First-principles data

C40 CrSi2 (P6222), +1% uniaxial strain along [0001] by SevenNet-0 (machine-learned potential) -> lowest Γ-point phonon frequency excluding acoustic modes (imaginary reported as negative) 118.5 cm⁻¹
ScGa₂Y₃N₆ (Cm) by PBEsol -> density ρ 5.048 g/cm3, average nearest-neighbor distance ⟨dNN⟩ 2.058 angstrom, lattice parameter along the a axis 12.19 angstrom, b-axis lattice constant 3.565 angstrom, unit cell dimension c 8.164 angstrom, angle between the a and c axes of the conventional cell 97.09 degrees
CdBiSbTe₄, 2D form by PBE -> electron affinity χ 4.3 eV
InAlSb₂ (P-4m2), under uniaxial strain of +1% in the [100] direction by PBEsol -> electron band mass 0.04 mₑ
Zr₂AlN₃ (I4/mmm) by PBEsol -> ΔEf -1.6 eV per atom
W3MoSe6Te2 (Pm), -1.6% biaxial strain in the (001) plane by SevenNet-l3i5+D3(BJ) (machine-learned potential) -> E_strained − E_unstrained 6.319 meV per atom, mean in-plane stress (negative in compression) -3.039 GPa
BaAu₅ (P6/mmm), under uniaxial strain of +1.5% in the [1-100] direction by r2SCAN -> lattice parameter along the a axis 5.874 angstrom, density ρ 13.94 g/cm3, average nearest-neighbor distance ⟨dNN⟩ 2.910 angstrom, minimum first-shell distance around Au 2.820 angstrom, longest center-to-vertex distance in the Au coordination polyhedron 2.937 angstrom, avg. transverse strain εT -0.693 %; vs measured: unstrained BaAu5 (P6/mmm): a = 5.69, c = 4.542 Å (diffraction)
MgCoPtO₄ (Imma) by PBE+U -> V/N 11 Å3/atom